rev-vdW-DF2 predicts that Al3B3N5Sb (space group Amm2) has an enthalpy of formation of -0.41 eV/atom.
DFT-r2SCAN gives Si2TiO6 (space group I4/mmm) (remark: doubtful: it includes the strain energy of another functional's geometry) an enthalpy of formation of -2.14 eV/atom.
PET-OMat-S (machine-learned potential) gives the ruthenium cobalt nickel silicide RuCoNiSi6 (space group P3m1) an enthalpy of formation of -0.37 eV/atom.
MACE-MPA-0 (machine-learned potential) predicts that Al3As2Sb (space group P3m1) has an enthalpy of formation of -0.35 eV/atom.
DFT-PBEsol gives HfZrGe2O8 (space group P2) an enthalpy of formation of -2.60 eV/atom.
DFT-PBE predicts that ordered Al0.5In0.5GaO3 (space group P-3m1) has an enthalpy of formation of -1.91 eV/atom.
MACE-MPA-0 (machine-learned potential) gives Ga2BP3 (space group P3m1) an enthalpy of formation of -0.17 eV/atom.
DFT-PBE gives M'-type YTaO4 an enthalpy of formation of -3.26 eV/atom. When it is measured, the formation enthalpy is -2067 kJ/mol (M' monoclinic, powder, 298 K, oxide melt solution calorimetry with literature oxide enthalpies).
DFT-PBE gives AuAg2Sn3 (space group Fmm2) an enthalpy of formation of 0.05 eV/atom.
SevenNet-l3i5 (machine-learned potential) predicts that intermetallic Ni3Pd (space group Fm-3m) has an enthalpy of formation of 0.09 eV/atom.
PET-MAD-S 1.6 (machine-learned potential) gives Cu3TaSe2S2 (space group Cmm2) an enthalpy of formation of -0.68 eV/atom.
WC gives ordered Sn0.5Ge0.5S0.5Te0.5 (space group R3m) an enthalpy of formation of -0.27 eV/atom.